First-principles data

[PET-MAD-S 1.6 (machine-learned potential)] BaGaSiF in P4/nmm: lowest Γ-point phonon frequency excluding acoustic modes (imaginary reported as negative) = 70.46 cm⁻¹
[MACE-MPA-0 (machine-learned potential)] Na2AlFeO4 in P2/m: compression modulus = 118 GPa
[DFT (r2SCAN)] SmAg2Zn in C2/c: near-Fermi-level density of states (DOS, window half-width ≈ 0.2 eV) = 1.047 states/eV per atom, spin polarization around the Fermi energy = 59.40 %, max. atomic spin moment ms = 5.646 Bohr magnetons
[DFT (r2SCAN)] LaRuRhPt3 in Imma: theoretical density = 14.18 g/cm^3, mean NN distance = 2.725 Å, a-axis length = 8.713 Å, cell length b = 9.472 Å, c-axis length = 5.269 Å, average Ru-site bond length (8 nearest neighbors) = 2.656 Å
[DFT (r2SCAN)] Nb8Mo6FeNi in Fmmm: distance from Ni to its farthest first-shell neighbor = 3.209 Å
[rev-vdW-DF2] pyrite-type ruthenium(IV) sulfide in Pa-3: ΔEf = -0.7 eV atom⁻¹; vs measured: formation enthalpy = -0.681 eV/atom (single crystal)
[hybrid DFT (HSE06)] stannite Ag2ZnSiSe4 in I-42m, -0.5% equibiaxial strain in (001): a-axis length = 5.562 Å, c-axis length = 12.57 Å, theoretical density = 5.339 g/cm^3, mean NN distance = 2.406 Å, distance from silver to the closest atom in its first coordination shell = 2.654 Å, distance from Ag to its farthest first-shell neighbor = 2.654 Å
[DFT (PBEsol)] TaMo8 in I4/mmm: average volume per atom = 16 Å^3/atom
[GFN1-xTB (tight binding)] GeBi6Te10 in R-3m: average volume per atom = 29 Å^3/atom
[DFT (r2SCAN)] GdBiSO2 in Cm: max. atomic spin moment ms = 6.750 Bohr magnetons
[rVV10] carbon diselenide (CSe2) in P42/mnm, at a pressure of 3 GPa: average volume per atom = 24 Å^3/atom
[r²SCAN+rVV10] HgSnSeTe in Amm2: average volume per atom = 28 Å^3/atom
[PET-MAD-S 1.6 (machine-learned potential)] Zn3Sn3Se2Te4 in C2/m (remark: doubtful: it relaxed to a cell whose proportions differ from the given one's by over 8%; without LO-TO splitting): highest Γ-point phonon frequency = 185 cm⁻¹
[DFT-LDA] HfSnO4 in P-3m1: directionally averaged hole effective mass (harmonic mean) = 3.418 m_0
[HSE06@PBE] aluminium monoselenide (AlSe), 2D sheet, biaxially strained in plane by +1%: CBM depth below vacuum = 3.6 eV
[DFT (PBEsol)] α-Fe2O3 in R-3c (remark: doubtful): average volume per atom = 8 Å^3/atom; vs measured: volume = 10.06 Å³/atom (diffraction)